Relaxed structures from a DFT study of Pt on Mg's site in MgF2 (P42/mnm)

They can include metastable forms and reference structures, such as a clean host or a free molecule. Learned potentials proposed many of the starting structures, and made any amorphous part.

A periodic cell (F52Mg25Pt, charge +2), relaxed in r2SCAN with forces of up to 0.11 eV/Å left:
78
Lattice="9.2388 0 -3.0447 0 4.6194 -9.1341 4.6194 9.2388 0" pbc="T T T"
F 8.349 5.503 -10.677
Mg 6.837 7.016 -10.654
F 10.186 8.293 -10.663
F 10.153 12.935 -10.664
F 8.373 10.086 -10.632
Mg 11.473 11.486 -10.58
F 6.05 6.007 -9.159
F 10.629 6.002 -9.171
F 7.869 7.776 -9.159
F 12.459 12.479 -9.159
Pt 0.002 4.62 -9.133
Mg 4.641 4.619 -9.137
F 1.382 5.993 -9.141
F 3.201 7.822 -9.144
Mg 9.278 9.162 -9.114
Mg 4.596 9.266 -9.147
F 10.627 10.607 -9.078
F 5.999 10.692 -9.142
F 7.816 12.475 -9.146
Mg 9.238 4.617 -8.987
F 5.529 8.347 -7.658
F 12.963 10.185 -7.658
F 0.891 3.734 -7.636
F 5.522 3.704 -7.606
F 3.7 5.536 -7.642
F 8.302 5.51 -7.56
Mg 6.923 6.935 -7.601
Mg 2.397 6.983 -7.554
F 10.168 8.294 -7.586
F 8.362 10.09 -7.618
F 3.694 10.172 -7.632
Mg 7.032 11.469 -7.629
Mg 11.541 11.556 -7.589
F 3.187 3.246 -6.127
Mg 4.605 4.644 -6.104
F 6.007 6.03 -6.093
F 10.622 5.988 -6.126
F 7.856 7.827 -6.085
F 3.241 7.87 -6.052
Mg 9.259 9.213 -6.075
Mg 4.644 9.26 -6.134
F 10.676 10.611 -6.051
F 6.013 10.683 -6.135
F 7.85 3.175 -6.044
Mg 9.219 4.597 -6.044
Mg 2.322 2.301 -4.589
F 5.5 3.768 -4.56
F 3.695 5.563 -4.592
Mg 2.312 6.929 -4.567
Mg 6.941 6.922 -4.578
Mg 11.466 6.875 -4.624
F 5.561 8.346 -4.619
F 8.34 10.153 -4.573
Mg 6.83 2.389 -4.549
F 0.9 3.671 -4.52
F 10.17 3.686 -4.547
F 8.334 5.511 -4.521
F 10.163 8.321 -4.537
F 12.971 10.125 -4.542
Mg 4.625 9.239 -3.19
F 3.236 3.25 -3.1
Mg 4.586 4.695 -3.064
F 1.404 1.378 -3.019
F 6.046 1.383 -3.032
F 7.864 3.165 -3.036
Mg 9.267 4.591 -3.032
F 10.662 6.035 -3.034
F 5.994 6.082 -3.02
F 3.235 7.854 -3.007
F 7.813 7.85 -3.02
F 12.481 7.866 -3.037
Mg 9.222 9.239 -3.041
Mg 2.39 2.372 -1.599
F 3.71 0.922 -1.514
F 5.49 3.772 -1.546
F 3.677 5.565 -1.515
Mg 7.026 6.842 -1.524
F 5.513 8.355 -1.5

A periodic cell (F52Mg25Pt, atomic moments summing to 2 μB), relaxed in r2SCAN with forces of up to 0.26 eV/Å left:
78
Lattice="9.2388 0 -3.0447 0 4.6194 -9.1341 4.6194 9.2388 0" pbc="T T T"
F 8.341 10.114 -10.653
Mg 6.891 6.952 -10.642
F 10.162 8.316 -10.648
Mg 11.499 11.498 -10.63
F 10.135 12.931 -10.643
F 8.264 5.586 -10.439
Mg 4.608 4.628 -9.139
Mg 9.241 4.615 -9.055
F 5.976 6.046 -9.121
F 10.655 6.026 -9.136
F 1.545 6.133 -9.144
F 3.264 7.878 -9.143
F 7.812 7.862 -9.123
Mg 9.243 9.206 -9.129
Mg 4.635 9.274 -9.145
F 10.622 10.612 -9.115
F 6.026 10.67 -9.145
F 12.443 12.449 -9.136
F 7.826 12.466 -9.142
F 12.955 10.162 -7.66
F 5.522 3.711 -7.63
F 3.719 5.536 -7.603
F 8.322 5.534 -7.577
Mg 6.923 6.931 -7.612
Mg 2.368 6.971 -7.59
F 5.539 8.345 -7.628
F 10.152 8.312 -7.61
F 8.34 10.128 -7.622
F 3.709 10.151 -7.614
Mg 6.975 11.521 -7.604
Mg 11.54 11.549 -7.617
F 0.98 3.643 -7.393
F 3.269 3.192 -6.081
F 7.806 3.247 -6.107
Mg 4.63 4.618 -6.098
Mg 9.23 4.601 -6.078
F 6.023 6.016 -6.096
F 10.631 5.992 -6.118
F 7.848 7.833 -6.097
F 3.24 7.857 -6.074
Mg 4.641 9.248 -6.114
Mg 9.241 9.231 -6.094
F 6.066 10.602 -6.085
F 10.602 10.657 -6.112
F 12.891 10.207 -4.799
Mg 2.331 2.3 -4.575
Mg 6.896 2.328 -4.588
F 5.531 3.722 -4.57
F 10.162 3.699 -4.578
F 3.719 5.538 -4.583
F 8.332 5.504 -4.564
Mg 2.316 6.925 -4.573
Mg 6.948 6.918 -4.58
Mg 11.503 6.878 -4.601
F 5.548 8.315 -4.615
F 10.152 8.314 -4.589
F 8.349 10.138 -4.562
F 0.917 3.688 -4.532
F 1.429 1.4 -3.055
F 3.249 3.237 -3.077
Mg 4.628 4.643 -3.062
F 6.059 5.987 -3.069
F 3.216 7.824 -3.056
F 7.894 7.803 -3.071
Mg 4.631 9.235 -3.136
Mg 9.262 9.22 -3.053
F 6.044 1.383 -3.05
F 7.845 3.179 -3.047
Mg 9.236 4.576 -3.047
F 10.607 5.972 -3.049
F 12.326 7.716 -3.047
F 5.607 8.264 -1.752
Mg 2.373 2.352 -1.562
F 3.736 0.918 -1.548
F 5.529 3.735 -1.539
F 3.709 5.533 -1.544
Mg 6.979 6.897 -1.55
Pt 4.626 9.234 -0.008

A periodic cell (F52Mg25Pt, charge -2), relaxed in r2SCAN with forces of up to 0.40 eV/Å left:
78
Lattice="9.2388 0 -3.0447 0 4.6194 -9.1341 4.6194 9.2388 0" pbc="T T T"
F 8.394 10.158 -10.69
Mg 6.886 7.02 -10.634
F 10.149 8.331 -10.641
Mg 11.674 11.644 -10.618
F 10.161 12.947 -10.608
F 8.345 5.955 -10.272
Mg 9.189 4.67 -9.173
F 3.229 7.869 -9.152
F 6.193 10.447 -9.165
F 7.896 12.398 -9.16
Mg 4.587 4.627 -9.128
F 1.494 6.069 -9.15
F 5.947 6.063 -9.113
F 10.653 6.056 -9.061
F 7.697 8.039 -9.054
Mg 9.244 9.249 -9.148
Mg 4.595 9.282 -9.105
F 10.646 10.646 -9.129
F 7.753 3.281 -8.911
Pt 4.5 12.886 -8.533
F 5.482 3.697 -7.599
F 3.739 5.541 -7.576
F 8.321 5.586 -7.56
Mg 2.264 6.88 -7.625
Mg 6.897 6.942 -7.621
F 5.476 8.311 -7.579
F 10.13 8.332 -7.61
F 12.922 10.13 -7.61
F 8.387 10.18 -7.609
Mg 6.968 11.499 -7.635
F 3.621 10.038 -7.549
Mg 11.494 11.512 -7.55
F 1.48 3.934 -7.331
F 10.637 5.956 -6.154
F 7.749 3.289 -6.083
Mg 4.622 4.599 -6.075
Mg 9.209 4.587 -6.122
F 6.025 5.998 -6.075
F 3.213 7.819 -6.089
F 7.765 7.88 -6.108
Mg 4.598 9.221 -6.061
Mg 9.185 9.248 -6.1
F 6.036 10.609 -6.104
F 10.568 10.644 -6.054
F 3.359 3.098 -6.017
F 8.285 1.042 -4.776
Mg 11.455 6.868 -4.655
F 9.991 8.223 -4.685
Mg 2.307 2.309 -4.572
F 0.894 3.702 -4.585
F 10.148 3.72 -4.601
F 3.719 5.526 -4.563
F 8.375 5.551 -4.592
Mg 2.313 6.941 -4.583
Mg 6.936 6.932 -4.56
F 5.514 8.308 -4.584
Mg 6.94 2.308 -4.534
F 5.52 3.698 -4.544
F 8.317 10.119 -4.53
F 11.969 8.121 -3.367
F 1.399 1.425 -3.098
Mg 9.275 4.604 -3.056
F 6.081 5.923 -3.082
F 3.18 7.819 -3.08
F 7.949 7.756 -3.079
Mg 9.302 9.186 -3.054
F 6.009 1.414 -3.021
F 3.201 3.232 -3.042
F 7.784 3.311 -3.042
Mg 4.608 4.618 -3.042
F 10.689 5.991 -3.036
Mg 4.606 9.248 -2.981
F 5.708 8.241 -1.857
F 3.733 0.887 -1.564
Mg 2.284 2.26 -1.521
F 5.454 3.714 -1.522
F 3.704 5.563 -1.538
Mg 6.964 6.894 -1.544

A periodic cell (F52Mg25Pt, charge -4), relaxed in r2SCAN with forces of up to 0.25 eV/Å left:
78
Lattice="9.2388 0 -3.0447 0 4.6194 -9.1341 4.6194 9.2388 0" pbc="T T T"
F 8.309 10.025 -10.848
Mg 6.899 6.908 -10.655
Mg 11.558 11.599 -10.646
F 10.096 12.962 -10.642
F 8.277 5.661 -10.464
F 10.223 8.475 -10.345
Mg 9.218 4.601 -9.24
F 7.687 3.325 -9.057
Pt 1.698 4.668 -9.121
Mg 4.303 4.664 -9.122
F 5.962 6.024 -9.107
F 10.651 5.991 -9.062
F 3.229 7.86 -9.127
F 7.735 7.95 -9.102
Mg 4.603 9.232 -9.118
Mg 9.106 9.462 -9.117
F 6.084 10.504 -9.143
F 10.699 10.652 -9.09
F 8.383 11.744 -9.143
Mg 2.205 6.835 -7.671
Mg 6.938 11.642 -7.688
F 5.454 3.74 -7.574
F 8.337 5.589 -7.641
Mg 6.887 6.917 -7.622
Mg 11.511 6.999 -7.645
F 5.501 8.309 -7.575
F 10.074 8.37 -7.614
F 3.707 10.14 -7.588
F 12.967 10.202 -7.618
Mg 11.509 11.594 -7.596
F 3.958 5.825 -7.395
F 8.224 10.072 -7.444
F 5.256 12.396 -7.197
Mg 9.23 4.693 -6.157
F 3.213 3.251 -6.067
F 7.769 3.329 -6.115
Mg 4.625 4.653 -6.055
F 10.619 6.102 -6.136
F 7.837 7.793 -6.058
F 3.197 7.889 -6.05
F 12.311 7.929 -6.147
Mg 4.614 9.243 -6.062
Mg 9.223 9.207 -6.061
F 10.587 10.659 -6.116
F 6.134 5.945 -6.034
F 6.134 10.456 -5.981
F 10.31 3.854 -4.855
F 12.919 10.269 -4.817
Mg 2.298 2.31 -4.58
Mg 6.955 2.305 -4.587
F 5.475 3.645 -4.592
F 0.873 3.709 -4.577
F 8.414 5.512 -4.568
Mg 11.583 6.934 -4.559
F 5.503 8.244 -4.591
F 10.112 8.284 -4.575
F 8.38 10.157 -4.553
F 3.727 5.577 -4.522
Mg 6.969 6.873 -4.517
F 1.429 1.35 -3.114
F 6.098 1.356 -3.114
F 10.087 2.449 -3.059
F 3.219 3.234 -3.116
F 7.698 3.283 -3.074
F 6.139 5.803 -3.136
F 7.87 7.847 -3.062
Mg 9.399 4.345 -3.047
Mg 4.628 4.585 -3.04
F 10.66 5.914 -3.038
F 12.319 7.792 -3.047
Mg 4.624 9.196 -2.986
Mg 9.302 9.242 -3.044
F 5.321 7.787 -1.96
F 3.977 1.177 -1.711
Mg 2.241 2.183 -1.464
F 5.481 3.668 -1.514
F 3.705 5.5 -1.547
Mg 6.983 6.959 -1.469

A periodic cell (F52Mg25Pt, charge -3, atomic moments summing to 0.8 μB), relaxed in r2SCAN with forces of up to 0.12 eV/Å left:
78
Lattice="9.2388 0 -3.0447 0 4.6194 -9.1341 4.6194 9.2388 0" pbc="T T T"
F 8.397 10.141 -10.682
Mg 6.888 6.987 -10.632
F 10.166 8.35 -10.64
Mg 11.603 11.597 -10.635
F 8.204 5.665 -10.427
F 10.027 12.824 -10.417
Mg 9.224 4.658 -9.205
Mg 4.543 4.651 -9.091
F 1.522 6.093 -9.133
F 5.918 6.079 -9.098
F 10.58 6.135 -9.078
F 3.268 7.876 -9.132
F 7.798 7.919 -9.091
Mg 9.246 9.25 -9.139
Mg 4.488 9.495 -9.113
F 6.287 10.444 -9.143
F 10.623 10.643 -9.069
Pt 4.284 12.372 -9.088
F 7.85 12.439 -9.076
F 12.462 12.468 -9.011
F 5.537 3.741 -7.585
F 8.305 5.565 -7.584
Mg 2.293 6.918 -7.614
Mg 11.533 6.919 -7.587
Mg 6.877 6.955 -7.627
F 5.493 8.367 -7.604
F 10.147 8.359 -7.618
F 12.947 10.13 -7.586
F 8.358 10.17 -7.611
Mg 6.938 11.542 -7.588
Mg 11.544 11.535 -7.575
F 3.718 5.532 -7.537
F 3.493 9.922 -7.402
F 1.356 3.861 -7.181
F 7.805 3.281 -6.101
Mg 4.638 4.605 -6.065
Mg 9.255 4.618 -6.119
F 6.009 6.038 -6.069
F 10.632 6.006 -6.116
F 7.751 7.885 -6.137
Mg 9.184 9.267 -6.114
F 6.046 10.585 -6.07
F 10.58 10.678 -6.068
F 3.415 3.067 -6.005
F 3.263 7.743 -6.036
Mg 4.616 9.184 -6.031
F 8.282 1.032 -4.755
F 9.972 8.149 -4.826
Mg 2.335 2.286 -4.565
F 0.942 3.729 -4.551
F 10.17 3.716 -4.595
F 5.6 3.764 -4.568
F 3.696 5.48 -4.567
F 8.334 5.505 -4.598
Mg 6.975 6.948 -4.553
F 5.559 8.316 -4.553
Mg 6.959 2.324 -4.541
Mg 11.596 6.989 -4.54
F 8.336 10.067 -4.515
F 1.379 1.48 -3.093
F 3.282 3.144 -3.074
Mg 9.287 4.606 -3.067
F 6.061 5.987 -3.056
F 8.056 7.701 -3.093
F 3.231 7.839 -3.107
F 11.437 8.523 -3.107
F 5.9 1.592 -3.039
F 7.83 3.283 -3.023
Mg 4.642 4.576 -3.047
F 10.635 6.017 -3.037
Mg 9.478 9.109 -3.045
Mg 4.646 9.251 -2.944
F 5.964 8.434 -1.88
F 3.519 5.335 -1.695
F 3.768 0.874 -1.568
Mg 2.334 2.26 -1.519
F 5.52 3.781 -1.481
Mg 7.022 6.928 -1.528

A periodic cell (F52Mg25Pt, charge -1, atomic moments summing to 1 μB), relaxed in r2SCAN with forces of up to 0.26 eV/Å left:
78
Lattice="9.2388 0 -3.0447 0 4.6194 -9.1341 4.6194 9.2388 0" pbc="T T T"
F 8.38 10.123 -10.65
Mg 6.867 6.973 -10.623
F 10.146 8.308 -10.641
Mg 11.52 11.527 -10.624
F 10.158 12.956 -10.623
F 8.102 5.706 -10.086
F 1.539 6.117 -9.151
F 6.05 10.637 -9.155
F 7.853 12.441 -9.15
Mg 4.586 4.639 -9.137
Mg 9.226 4.626 -9.07
F 10.664 6.025 -9.112
F 5.836 6.136 -9.079
F 3.243 7.872 -9.143
F 7.726 7.989 -9.084
Mg 9.237 9.217 -9.122
Mg 4.633 9.264 -9.144
F 10.63 10.612 -9.118
F 12.457 12.416 -9.107
F 12.946 10.148 -7.663
F 5.53 3.723 -7.641
F 3.682 5.507 -7.584
Mg 2.332 6.945 -7.594
Mg 6.921 6.928 -7.621
F 5.514 8.348 -7.612
F 10.141 8.311 -7.609
F 3.708 10.157 -7.624
F 8.357 10.16 -7.61
Mg 6.959 11.533 -7.617
Mg 11.543 11.544 -7.604
F 8.332 5.546 -7.51
F 1.005 3.625 -7.319
F 3.291 3.176 -6.076
F 7.797 3.261 -6.105
Mg 4.637 4.61 -6.1
Mg 9.246 4.597 -6.074
F 6.023 6.007 -6.095
F 10.656 5.988 -6.101
F 7.847 7.842 -6.098
F 3.214 7.861 -6.091
Mg 9.234 9.239 -6.092
Mg 4.625 9.252 -6.119
F 6.074 10.589 -6.086
F 10.58 10.673 -6.116
F 12.867 10.225 -4.873
F 5.539 8.304 -4.681
Mg 2.329 2.305 -4.587
Mg 6.912 2.316 -4.575
F 5.514 3.689 -4.582
F 10.163 3.692 -4.569
F 3.73 5.538 -4.583
F 8.357 5.501 -4.58
Mg 2.316 6.925 -4.573
Mg 6.95 6.921 -4.572
Mg 11.539 6.904 -4.599
F 10.189 8.342 -4.608
F 8.341 10.126 -4.551
F 0.925 3.7 -4.529
F 1.414 1.433 -3.085
F 3.241 3.237 -3.073
Mg 4.633 4.632 -3.07
F 6.144 5.861 -3.108
F 8.034 7.713 -3.114
F 3.208 7.824 -3.08
Mg 4.646 9.224 -3.121
Mg 9.285 9.21 -3.055
F 6.018 1.407 -3.041
F 7.821 3.212 -3.036
Mg 9.239 4.586 -3.048
F 10.629 5.977 -3.049
F 12.331 7.731 -3.041
F 5.772 8.144 -2.106
F 3.712 0.893 -1.569
Mg 2.35 2.323 -1.567
F 3.725 5.541 -1.551
Mg 7.004 6.875 -1.569
F 5.492 3.726 -1.542
Pt 4.627 9.236 -0.007

A periodic cell (F52Mg25Pt, charge +1, atomic moments summing to 1 μB), relaxed in r2SCAN with forces of up to 0.20 eV/Å left:
78
Lattice="9.2388 0 -3.0447 0 4.6194 -9.1341 4.6194 9.2388 0" pbc="T T T"
F 10.17 8.304 -10.659
F 10.16 12.941 -10.655
Mg 6.879 6.971 -10.63
F 8.367 10.118 -10.648
Mg 11.497 11.502 -10.603
F 8.262 5.585 -10.45
Mg 4.614 9.251 -9.152
F 6.011 10.674 -9.153
F 7.818 12.47 -9.153
Mg 4.625 4.619 -9.139
F 1.419 6.021 -9.146
F 5.98 6.044 -9.12
F 10.648 6.008 -9.148
F 3.212 7.826 -9.146
F 7.816 7.86 -9.119
Mg 9.256 9.196 -9.122
F 10.635 10.61 -9.1
F 12.462 12.447 -9.136
Mg 9.213 4.64 -9.023
F 0.897 3.722 -7.571
F 5.526 3.698 -7.617
F 3.693 5.526 -7.628
F 8.306 5.524 -7.55
Mg 6.917 6.938 -7.603
Mg 2.367 6.968 -7.571
F 5.523 8.346 -7.639
F 10.16 8.304 -7.605
F 8.361 10.131 -7.613
F 3.7 10.163 -7.638
F 12.965 10.158 -7.645
Mg 6.992 11.501 -7.634
Mg 11.549 11.543 -7.596
F 3.206 3.233 -6.121
F 7.85 3.188 -6.064
Mg 4.615 4.628 -6.105
Mg 9.238 4.593 -6.063
F 6.014 6.016 -6.097
F 10.636 5.988 -6.119
F 7.857 7.833 -6.095
F 3.236 7.861 -6.072
Mg 9.256 9.221 -6.087
Mg 4.634 9.257 -6.129
F 10.665 10.617 -6.07
F 6.021 10.662 -6.128
Mg 2.322 2.306 -4.595
Mg 6.879 2.349 -4.558
F 5.511 3.719 -4.579
F 10.172 3.686 -4.554
F 3.712 5.546 -4.587
F 8.349 5.503 -4.553
Mg 2.316 6.925 -4.574
Mg 6.954 6.911 -4.588
Mg 11.504 6.882 -4.621
F 5.566 8.325 -4.642
F 10.178 8.324 -4.564
F 12.973 10.128 -4.624
F 8.346 10.15 -4.575
F 0.907 3.692 -4.547
Mg 4.659 9.208 -3.17
F 1.409 1.402 -3.056
F 3.236 3.239 -3.091
Mg 4.615 4.653 -3.069
F 6.055 5.988 -3.072
F 7.891 7.804 -3.072
Mg 9.246 9.23 -3.052
F 6.053 1.379 -3.039
F 7.86 3.175 -3.039
Mg 9.257 4.598 -3.04
F 10.66 6.023 -3.045
F 3.223 7.842 -3.044
F 12.452 7.829 -3.045
F 5.609 8.264 -1.742
Mg 2.373 2.346 -1.589
Mg 6.992 6.878 -1.562
F 3.711 0.908 -1.536
F 5.505 3.732 -1.544
F 3.701 5.546 -1.532
Pt 4.625 9.235 -0.008

A periodic cell (F52Mg25Pt, charge +2), relaxed in HSE06 with forces of up to 0.17 eV/Å left:
78
Lattice="9.2388 0 -3.0447 0 4.6194 -9.1341 4.6194 9.2388 0" pbc="T T T"
F 8.357 5.497 -10.697
Mg 6.834 7.019 -10.653
F 10.185 8.292 -10.666
F 10.155 12.937 -10.664
F 8.374 10.087 -10.636
Mg 11.473 11.485 -10.58
F 6.047 6.01 -9.16
F 10.627 6 -9.17
F 7.865 7.779 -9.159
F 12.46 12.479 -9.159
Pt 0.001 4.618 -9.131
Mg 4.641 4.619 -9.138
F 1.366 5.975 -9.14
F 3.2 7.82 -9.144
Mg 9.278 9.163 -9.117
Mg 4.597 9.265 -9.144
F 10.63 10.609 -9.081
F 6.006 10.688 -9.142
F 7.819 12.467 -9.146
Mg 9.239 4.616 -8.986
F 0.885 3.738 -7.656
F 5.528 8.345 -7.655
F 12.963 10.182 -7.655
F 5.524 3.706 -7.606
F 3.697 5.537 -7.643
F 8.306 5.51 -7.563
Mg 6.923 6.934 -7.602
Mg 2.396 6.985 -7.553
F 10.168 8.296 -7.588
F 8.366 10.089 -7.618
F 3.695 10.174 -7.633
Mg 7.037 11.463 -7.627
Mg 11.54 11.556 -7.589
F 3.19 3.243 -6.129
Mg 4.603 4.646 -6.105
F 6.009 6.032 -6.093
F 10.623 5.99 -6.124
F 7.854 7.826 -6.085
F 3.24 7.868 -6.055
Mg 9.26 9.211 -6.073
Mg 4.643 9.261 -6.135
F 6.017 10.679 -6.134
F 7.845 3.179 -6.044
Mg 9.22 4.596 -6.043
F 10.674 10.615 -6.05
Mg 2.323 2.302 -4.59
Mg 6.827 2.394 -4.551
F 5.497 3.769 -4.561
F 3.695 5.562 -4.59
Mg 2.312 6.929 -4.567
Mg 6.94 6.923 -4.576
Mg 11.466 6.872 -4.626
F 5.558 8.348 -4.616
F 8.339 10.151 -4.572
F 0.9 3.675 -4.523
F 10.168 3.683 -4.546
F 8.335 5.512 -4.523
F 10.166 8.32 -4.535
F 12.979 10.119 -4.522
Mg 4.625 9.241 -3.192
F 3.233 3.248 -3.097
Mg 4.585 4.695 -3.062
F 1.403 1.378 -3.019
F 6.044 1.39 -3.033
F 7.857 3.17 -3.036
Mg 9.266 4.593 -3.034
F 10.663 6.037 -3.035
F 5.997 6.079 -3.019
F 7.816 7.847 -3.018
F 3.236 7.857 -3.008
F 12.497 7.882 -3.039
Mg 9.222 9.239 -3.04
Mg 2.39 2.373 -1.598
F 3.708 0.921 -1.514
F 5.488 3.771 -1.543
F 3.678 5.565 -1.512
Mg 7.029 6.839 -1.525
F 5.506 8.362 -1.481

A periodic cell (F52Mg25Pt, charge +1, net moment 1 μB), relaxed in HSE06 with forces of up to 0.11 eV/Å left:
78
Lattice="9.2388 0 -3.0447 0 4.6194 -9.1341 4.6194 9.2388 0" pbc="T T T"
F 10.168 8.303 -10.662
F 10.162 12.943 -10.658
Mg 6.881 6.971 -10.635
F 8.367 10.118 -10.648
Mg 11.5 11.504 -10.603
F 8.269 5.579 -10.474
Mg 4.615 9.248 -9.152
F 6.011 10.671 -9.15
F 7.82 12.47 -9.151
Mg 4.628 4.618 -9.14
F 1.402 6.003 -9.146
F 5.984 6.045 -9.123
F 10.648 6.008 -9.149
F 3.208 7.822 -9.147
F 7.817 7.856 -9.122
Mg 9.255 9.195 -9.124
F 10.637 10.61 -9.103
F 12.464 12.446 -9.136
Mg 9.211 4.643 -9.029
F 0.889 3.731 -7.598
F 5.527 3.7 -7.616
F 3.692 5.525 -7.631
F 8.306 5.522 -7.553
Mg 6.917 6.938 -7.604
Mg 2.365 6.966 -7.571
F 5.521 8.346 -7.638
F 10.159 8.305 -7.606
F 8.363 10.13 -7.613
F 3.701 10.163 -7.638
F 12.966 10.155 -7.64
Mg 6.994 11.499 -7.636
Mg 11.549 11.542 -7.597
F 3.203 3.232 -6.124
F 7.85 3.184 -6.063
Mg 4.614 4.629 -6.107
Mg 9.237 4.592 -6.064
F 6.015 6.018 -6.097
F 10.637 5.99 -6.117
F 7.856 7.832 -6.095
F 3.234 7.859 -6.075
Mg 9.257 9.221 -6.085
Mg 4.634 9.257 -6.128
F 10.668 10.617 -6.068
F 6.021 10.665 -6.128
Mg 2.322 2.308 -4.595
Mg 6.877 2.35 -4.556
F 0.905 3.695 -4.551
F 5.508 3.72 -4.579
F 10.17 3.686 -4.553
F 3.713 5.545 -4.586
F 8.35 5.503 -4.554
Mg 2.316 6.925 -4.573
Mg 6.954 6.911 -4.588
Mg 11.506 6.884 -4.621
F 5.565 8.327 -4.638
F 10.18 8.324 -4.561
F 8.344 10.149 -4.575
F 12.982 10.118 -4.593
Mg 4.66 9.207 -3.163
F 1.407 1.404 -3.056
F 3.234 3.239 -3.089
Mg 4.616 4.654 -3.068
F 6.055 5.994 -3.069
F 7.887 7.804 -3.069
Mg 9.243 9.231 -3.052
F 6.051 1.38 -3.04
F 7.86 3.178 -3.041
Mg 9.256 4.601 -3.04
F 10.663 6.027 -3.045
F 3.223 7.842 -3.043
F 12.469 7.846 -3.045
F 5.602 8.27 -1.719
Mg 2.371 2.345 -1.589
Mg 6.99 6.878 -1.557
F 3.709 0.906 -1.534
F 5.504 3.731 -1.544
F 3.703 5.546 -1.53
Pt 4.626 9.235 -0.009

A periodic cell (F52Mg25Pt, net moment 2 μB), relaxed in HSE06:
78
Lattice="9.2388 0 -3.0447 0 4.6194 -9.1341 4.6194 9.2388 0" pbc="T T T"
F 8.34 10.115 -10.653
Mg 6.896 6.949 -10.648
F 10.16 8.317 -10.649
Mg 11.503 11.501 -10.634
F 10.136 12.932 -10.646
F 8.274 5.579 -10.467
Mg 4.612 4.629 -9.139
Mg 9.241 4.615 -9.066
F 5.982 6.047 -9.125
F 10.656 6.026 -9.135
F 1.53 6.12 -9.144
F 3.261 7.875 -9.143
F 7.814 7.858 -9.126
Mg 9.243 9.206 -9.131
Mg 4.635 9.27 -9.146
F 10.625 10.614 -9.119
F 6.024 10.668 -9.143
F 12.443 12.447 -9.136
F 7.828 12.468 -9.142
F 12.957 10.159 -7.656
F 5.523 3.711 -7.63
F 3.719 5.534 -7.605
F 8.326 5.531 -7.582
Mg 6.925 6.93 -7.613
Mg 2.364 6.968 -7.593
F 5.539 8.345 -7.628
F 10.151 8.314 -7.61
F 8.339 10.129 -7.623
F 3.712 10.15 -7.615
Mg 6.973 11.525 -7.607
Mg 11.541 11.548 -7.617
F 0.972 3.651 -7.42
F 3.265 3.193 -6.082
F 7.806 3.243 -6.106
Mg 4.63 4.617 -6.098
Mg 9.23 4.602 -6.078
F 6.025 6.017 -6.096
F 10.633 5.995 -6.114
F 7.846 7.833 -6.096
F 3.239 7.855 -6.078
Mg 4.641 9.248 -6.114
Mg 9.241 9.232 -6.093
F 6.065 10.606 -6.086
F 10.606 10.657 -6.11
F 12.899 10.199 -4.771
Mg 2.33 2.301 -4.575
Mg 6.898 2.324 -4.585
F 5.532 3.721 -4.569
F 10.159 3.699 -4.577
F 3.72 5.535 -4.582
F 8.332 5.505 -4.564
Mg 2.316 6.925 -4.574
Mg 6.947 6.919 -4.579
Mg 11.507 6.882 -4.599
F 5.545 8.318 -4.61
F 10.152 8.315 -4.587
F 8.348 10.138 -4.562
F 0.914 3.691 -4.536
F 1.428 1.402 -3.056
F 3.247 3.235 -3.073
Mg 4.628 4.643 -3.061
F 6.058 5.992 -3.066
F 3.215 7.824 -3.057
F 7.889 7.803 -3.067
Mg 4.63 9.235 -3.126
Mg 9.259 9.221 -3.053
F 6.043 1.381 -3.05
F 7.848 3.181 -3.049
Mg 9.236 4.579 -3.046
F 10.61 5.974 -3.049
F 12.341 7.73 -3.048
F 5.597 8.271 -1.724
Mg 2.368 2.348 -1.558
F 3.735 0.918 -1.546
F 5.531 3.734 -1.539
F 3.711 5.532 -1.543
Mg 6.975 6.9 -1.544
Pt 4.626 9.234 -0.007

A periodic cell (F52Mg25Pt, charge -1, net moment 1 μB), relaxed in HSE06:
78
Lattice="9.2388 0 -3.0447 0 4.6194 -9.1341 4.6194 9.2388 0" pbc="T T T"
F 8.372 10.123 -10.651
Mg 6.873 6.967 -10.626
F 10.144 8.31 -10.64
Mg 11.524 11.529 -10.631
F 10.156 12.956 -10.624
F 8.117 5.696 -10.119
F 6.043 10.643 -9.155
F 7.85 12.448 -9.151
Mg 4.589 4.639 -9.137
Mg 9.228 4.624 -9.077
F 10.665 6.028 -9.111
F 1.533 6.11 -9.149
F 5.848 6.131 -9.081
F 3.246 7.874 -9.143
F 7.732 7.979 -9.086
Mg 9.236 9.218 -9.123
Mg 4.633 9.265 -9.145
F 10.63 10.615 -9.124
F 12.454 12.417 -9.107
F 12.95 10.146 -7.663
F 5.53 3.722 -7.641
F 3.687 5.508 -7.584
Mg 2.33 6.943 -7.598
Mg 6.923 6.927 -7.621
F 10.139 8.315 -7.61
F 5.519 8.35 -7.614
F 3.711 10.156 -7.622
F 8.352 10.161 -7.612
Mg 6.953 11.541 -7.619
Mg 11.544 11.543 -7.606
F 8.333 5.543 -7.518
F 0.996 3.635 -7.34
F 3.288 3.176 -6.076
F 7.796 3.257 -6.105
Mg 4.639 4.609 -6.099
Mg 9.243 4.598 -6.073
F 6.026 6.009 -6.095
F 10.655 5.992 -6.098
F 7.845 7.84 -6.097
F 3.216 7.857 -6.094
Mg 9.232 9.241 -6.092
Mg 4.628 9.252 -6.119
F 6.075 10.593 -6.087
F 10.583 10.673 -6.116
F 12.876 10.215 -4.852
F 5.538 8.306 -4.673
Mg 2.327 2.306 -4.585
Mg 6.918 2.308 -4.573
F 5.519 3.688 -4.58
F 10.16 3.693 -4.57
F 3.732 5.535 -4.582
F 8.352 5.499 -4.578
Mg 2.316 6.925 -4.573
Mg 6.948 6.922 -4.571
Mg 11.541 6.906 -4.595
F 10.185 8.341 -4.608
F 8.341 10.127 -4.551
F 0.921 3.703 -4.529
F 1.417 1.432 -3.084
F 3.241 3.234 -3.068
Mg 4.635 4.631 -3.068
F 6.139 5.871 -3.105
F 8.023 7.717 -3.111
F 3.207 7.821 -3.081
Mg 4.644 9.225 -3.115
Mg 9.282 9.21 -3.055
F 6.022 1.401 -3.041
F 7.828 3.206 -3.037
Mg 9.238 4.584 -3.047
F 10.625 5.975 -3.049
F 12.338 7.739 -3.042
F 5.755 8.154 -2.073
F 3.715 0.894 -1.568
Mg 2.347 2.32 -1.561
F 3.727 5.539 -1.551
Mg 6.998 6.882 -1.565
F 5.499 3.726 -1.541
Pt 4.627 9.236 -0.007
